{"compound": "ZrRh5Al4", "system": "(101) film, about 9 Å thick (on the ordered crystal's own axes), with In for the outermost Al", "method": "HSE", "work function φ [eV]": 3.69}
{"compound": "Rb₂TeCl₄I₂", "space_group": "I4/m, no. 87", "method": "GGA-PBEsol", "c33 [GPa]": 16.18, "c44 [GPa]": 5.37, "highest phonon frequency at q = 0 for the cell used in the calculation [cm^-1]": 259.6, "ν (Hill average)": 0.297, "longitudinal acoustic velocity (polycrystalline average) [km/s]": 2.064, "polycrystalline shear wave velocity [km/s]": 1.109}
{"compound": "Sb₃Se₄", "space_group": "R3̄m, no. 166", "system": "neutral missing Se atom (6-fold site), 49-site supercell, μ_Se at the Se-rich limit", "method": "HSE06+D3(BJ)", "remark": "doubtful: it includes the strain energy of another functional's geometry", "defect formation enthalpy ΔH_f [eV]": -1.12}
{"compound": "Ti4WAl2C3", "space_group": "R3m", "system": "neutral Al-on-W antisite, 40-atom cell", "method": "AM05", "average DOS within approximately ±0.4 eV of the Fermi level [states/eV per atom]": 0.367}
{"compound": "2H-BaNiO₃", "system": "Sr dopant on a Ba site, 1-in-6 replacement", "method": "vdW-DF-cx", "theoretical max. energy gap near E_F [eV]": 1.089, "theoretical HOMO-LUMO gap [eV]": 1.089}
{"compound": "Cs2MoOBr5", "space_group": "I4mm", "system": "(100) surface, 7.5 Å film", "method": "r²SCAN", "theoretical electronic band gap [eV]": 1.58}
{"compound": "Cd₆S₅Se", "space_group": "Pmmm, no. 47", "system": "neutral missing Cd atom (site 3 of 4), 24 atoms per supercell, pure elements as reference", "method": "HSE", "remark": "doubtful: it includes the strain energy of another functional's geometry", "defect formation enthalpy ΔH_f [eV]": 3.51}
{"compound": "CrOF₃", "space_group": "P4₁, no. 76", "system": "vanadium dopant on a Cr site, 1-in-8 replacement", "method": "BEEF-vdW", "M_tot per cell [μB]": 7.001, "maximum site-projected spin moment [μB]": 1.050}
{"compound": "PtPd4Bi", "space_group": "C2/m", "system": "Sn substituting for Bi, 1 in 6", "method": "GGA-PBEsol", "substitution energy [eV]": -1.11}
{"compound": "Na₃CoO₂", "space_group": "P4₂/mnm, no. 136", "system": "(100) facet, 9.3 Å thick film", "method": "GGA-PBEsol", "maximum site-projected spin moment [μB]": 1.627}
{"compound": "Si₂Se", "system": "neutral antisite Si on the Se sublattice in a sheet, 24-site supercell", "method": "HSE", "theoretical max. energy gap near E_F [eV]": 0.912, "theoretical HOMO-LUMO gap [eV]": 0.912}
{"compound": "Sc₆SiS₅", "space_group": "C2/m, no. 12", "method": "r²SCAN", "average DOS within approximately ±0.4 eV of the Fermi level [states/eV per atom]": 0.425}
{"compound": "Ga2Al3N5", "space_group": "R3m", "system": "neutral Ga vacancy (site 1 of 2), 40-atom cell", "method": "HSE03", "theoretical max. energy gap near E_F [eV]": 1.022, "theoretical HOMO-LUMO gap [eV]": 0.805, "M_tot per cell [μB]": 3, "maximum site-projected spin moment [μB]": 0.641, "observed": "Ga2Al3N5 (alloy, P63mc): band gap 5.0 eV (film, 10 K, band-edge photoluminescence peak)"}
{"compound": "ScRhGe", "space_group": "Pnma, no. 62", "system": "(010) facet, 6.2 Å thick film", "method": "r²SCAN", "work function φ [eV]": 4.17}
{"compound": "Pt₂NiCu₅", "space_group": "P4̄m2, no. 115", "method": "PET-OMat-S (machine-learned potential)", "bulk modulus B_0 [GPa]": 177}
{"compound": "Mg₂Y₃In", "space_group": "P4/mmm, no. 123", "system": "(110) facet, 10.6 Å thick film", "method": "r²SCAN", "work function φ [eV]": 3.76}
{"compound": "La4GeP2", "space_group": "Cmcm", "method": "r²SCAN", "unit-cell parameter a [Å]": 4.305, "lattice parameter b [Å]": 13.92, "unit-cell parameter c [Å]": 14.07, "D_calc [g/cc]": 5.435, "mean nearest-neighbour (NN) spacing [Å]": 2.922, "shortest nearest-neighbor distance [Å]": 2.869}
{"compound": "ordered Ta₀.₅Nb₀.₅W", "space_group": "Fm3̄m, no. 225", "method": "GGA-PBEsol", "theoretical electronic band gap [eV]": 0.00}
{"compound": "wurtzite ZnO", "space_group": "P6₃mc, no. 186", "method": "GGA-PBEsol", "bulk modulus B_0 [GPa]": 145, "observed": "bulk modulus 139 GPa (wurtzite, low-temperature limit)"}
{"compound": "Mg₂Hf₂ZnCd₃", "space_group": "Fmmm, no. 69", "method": "r²SCAN", "cell volume per atom [A^3/atom]": 19.9}
{"compound": "Hf₂CSn", "space_group": "R3m, no. 160", "system": "neutral missing Hf atom (site 1 of 2), 28-site supercell", "method": "optPBE-vdW", "average DOS within approximately ±0.4 eV of the Fermi level [states/eV per atom]": 0.349}
{"compound": "1T-TiS₂", "space_group": "P3̄m1, no. 164", "method": "rev-vdW-DF2", "cell volume per atom [A^3/atom]": 18.7, "observed": "volume 18.96 Å³/atom (diffraction)"}
{"compound": "Cu2HgSiTe3S", "space_group": "Cm", "method": "PET-OMAD-S (machine-learned potential)", "bulk modulus B_0 [GPa]": 57}
{"compound": "BaZnGa", "space_group": "Pnma", "system": "neutral Ga vacancy, 24-atom cell", "method": "rev-vdW-DF2", "average DOS within approximately ±0.4 eV of the Fermi level [states/eV per atom]": 0.591}